First-principles data

Ca2SeBr2 (P-3m1, #164) was studied in DFT-r2SCAN, where its volume equals 30.8 Å³/atom.

Within DFT-r2SCAN, Ti2Zr(11-21) surface (P6/mmm, #191) is found to have a surface energy of 1.99 J/m2.

ZrNbP (Pnma) was studied in DFT-r2SCAN, where its volume equals 17.1 Å³/atom. Experiment gives it a volume of 17.08 Å³/atom (diffraction).

CoFe3(10-12) surface (P-6m2, #187) was studied in DFT-r2SCAN, where its surface energy equals 2.05 J/m2.